According to DFT-PBEsol, the Ti-Rh compound TiRh (space group P-6m2) has a density of 8.584 g/cm³, a mean distance to the nearest neighbour of 2.642 Å and a mean distance from the Rh site to its 12 nearest neighbours of 2.749 Å. When TiRh (phase not stated) is measured, the density is 8.31 g/cm³.
According to DFT-r2SCAN, a sheet of Al4TeSe2S (remark: doubtful) has an ionization potential of 5.7 eV.
At the DFT-PBE level, Si2GeO6 (space group C2) shows a volume of 14 Å³ per atom.
At the rev-vdW-DF2 level, the tin zirconium tungsten sulfide SnZr2WS8 (space group P3m1) shows an energy of formation of -1.1 eV per atom.
According to PBE+D3(BJ), WMoSeTe3 (space group Pm) ((001)-plane biaxial strain: +2%) has a density of states within about 0.4 eV of the Fermi level of 0.351 states/eV per atom, an energy relative to the unstrained cell of 9.061 meV/atom and a mean in-plane stress, positive in tension of 3.133 GPa.
According to PBE+rVV10L, the tin zirconium germanide SnZr3Ge4 (space group P-43m) has an energy of formation of 0.3 eV per atom.
According to PET-MAD-S 1.6 (machine-learned potential), the yttrium indium nitride Y2InN3 (space group Immm) has a bulk modulus of 170 GPa.
According to DFT-PBE, the hafnium zirconium tin sulfide HfZrSnS6 (space group P3m1) (under 8 GPa) has a change in volume of -9.188 %.
According to CHGNet 0.3.0 (machine-learned potential), In2GaAlAs4 (space group Pmm2) has a volume of 26 Å³ per atom.
At the PW91 level, GaAlNSb (space group R3m) shows a density of states within about 0.2 eV of the Fermi level of 0.413 states/eV per atom and a mean Fermi velocity of 5.479 10⁵ m/s.
At the DFT-PBEsol level, the silver gallium aluminum oxide Ag2GaAlO4 (space group C2/m) shows a calculated band gap of 0.2 eV.
At the DFT-PBEsol level, MoO3-II (space group P21/m) (remark: doubtful: it includes the strain energy of another functional's geometry) shows an energy of formation of -1.9 eV per atom. When MoO3 (orthorhombic, Pnma) is measured, the formation enthalpy is -745 kJ/mol, or -1.93 eV/atom (298 K).
According to PW91, α-LiGaO2 (-1.5% uniaxial deformation along [0001]) has a volume of 9 Å³ per atom. Experimentally, unstrained LiGaO2 (Pna21) has a volume of 10.75 Å³/atom (diffraction).
At the DFT-r2SCAN level, the magnesium cadmium oxide MgCdO2 (space group P3m1) shows an energy of formation of -2.0 eV per atom.
According to r²SCAN+rVV10, the Co-Au-In compound CoAuIn2 (space group Cmmm) (remark: doubtful) has a net moment of 0.4 μB per atom.
At the PBE+D3(BJ) level, the bismuth tantalum fluoride BiTaF8 (space group Cmmm) shows a calculated smallest direct gap of 3.097 eV.